Computed values

## monoclinic In₄TeSeS₂ (space group Pm), two-dimensional crystal, 1 monolayer
rev-vdW-DF2 results
E_f: -0.42 eV per atom

## tetragonal CdTeMoO₆ (space group P4̄2₁m)
PBE+D3(BJ) results
length of lattice vector a: 5.298 Å
c-axis length: 9.077 Å
observed: a = 5.284, c = 9.059 Å (diffraction)

## RhCu (space group P-6m2), (11-20) surface, 8.0 Å film
PBEsol results
mean density of states in a window of roughly ±0.2 eV centred on E_F: 1.350 states/eV per atom
maximum site-projected spin moment: 0.000 μ_B

## TiSnS₂Te₂, two-dimensional crystal
PBE results
remark: doubtful
electron work function: 5.37 eV

## Ni (space group Fm-3m)
r2SCAN results
mean density of states in a window of roughly ±0.4 eV centred on E_F: 1.202 states/eV per atom
spin polarisation in the vicinity of the Fermi level: -77.38 %
maximum site-projected spin moment: 0.749 μ_B
observed: ordered moment 0.62 μB (for Ni, neutron scattering)

## Co₂GaAl, film with its surfaces parallel to the (110) planes, thickness ~8 Å, Sn replacing the outermost Al atoms
PBEsol results
mean density of states in a window of roughly ±0.2 eV centred on E_F: 0.571 states/eV per atom

## trigonal CdZnSe₂ (112̄0) (space group P3m1), d_slab = 4.1 Å
LDA results
VBM depth below vacuum: 6.16 eV

## monoclinic Sc₃In₂N₅ (100) (space group C2/m), d_slab = 9.3 Å
PBEsol results
calculated energy band gap: 0.15 eV

## orthorhombic CdInGaO₄ (space group Imma), neutral V_O (next to 1 Cd, 1 Ga and 2 In), 28-atom supercell, referenced to the pure elements
PBE+D3(BJ) results
remark: doubtful: it includes the strain energy of another functional's geometry
ΔE_f: 3.53 eV

## rock salt caesium fluoride (110) (space group Fm3̄m), d_slab = 8.4 Å
PBEsol results
E_vac − E_CBM: 0.74 eV

## hexagonal Ge₅Si (space group P6₃mc), neutral V_Ge (site 2 of 5), cell size N_atoms = 36
PBE results
remark: doubtful: the moment doesn't fit the electron count, so bands are partly filled on this k-mesh
calculated E_LUMO − E_HOMO: 0.000 eV

## vacancy-ordered double perovskite cesium hexaiodotellurate(IV), (111) surface plane, d_slab = 20.1 Å
PBEsol results
⟨d_NN⟩: 3.173 Å
separation of the film's two opposite outermost atomic planes: 16.76 Å
shortest interatomic distance d_min: 2.923 Å

## GeSi3O8 (space group C2), Ga substituting for Si (site 1 of 2), 1 in 6
PBEsol results
total magnetic moment per cell: 1 μ_B
maximum site-projected spin moment: 0.138 μ_B

## Sb₄S₃SeTe₂, two-dimensional crystal
HSEsol results
remark: doubtful
E_vac − E_CBM: 4.52 eV

## CrB-type CaSi (space group Cmcm), (001) surface, 3.9 Å film
r2SCAN results
electron work function: 2.83 eV

## monoclinic InGa₄Sb₅ (space group Cm), neutral V_Sb (site 2 of 5), cell size N_atoms = 30
PBE results
mean radial shift ⟨Δr⟩ of the defect's first neighbours (negative if inward): -0.157 Å
maximum change in position of a host atom: 0.625 Å

## KCrAs2S7 (space group C2), Te substituting for S (site 1 of 4), 1 in 21
r2SCAN+rVV10 results
total magnetic moment per cell: 8.999 μ_B
maximum site-projected spin moment: 2.881 μ_B

## orthorhombic indium(II) sulfide (space group Pnnm)
r2SCAN results
length of lattice vector a: 4.697 Å
b lattice parameter: 10.67 Å
c-axis length: 3.964 Å
observed: a = 4.443, b = 10.642, c = 3.94 Å (diffraction, on the paper's own axes)

## rhombohedral tetratantalum hafnium pentacarbide (space group R3̄m), Zr_Hf, 1/4 substitution
r2SCAN+D3(BJ) results
remark: doubtful: it includes the strain energy of another functional's geometry
energy of substitution: 0.15 eV

## tetragonal BaSrNb₂O₆ (space group P4/mmm), neutral V_O (site 3 of 3), 30-atom supercell, referenced to the pure elements
SevenNet-l3i5 (machine-learned potential) results
ΔE_f: 6.01 eV

## Cd2SeS (space group P-4m2)
revPBE results
calculated energy band gap: 0.78 eV

## rhombohedral Sb₂SSeTe (space group R3m), two-dimensional crystal, 2 layers thick
LDA results
average electron effective mass: 0.12 m_0

## cubic YSn₃ (space group Pm3̄m)
r2SCAN results
Fermi velocity averaged over the Fermi surface: 7.944 10⁵ m/s

## CrB-type YbSi (001), d_slab = 15.3 Å
PBEsol results
surface energy γ: 1.00 J m-2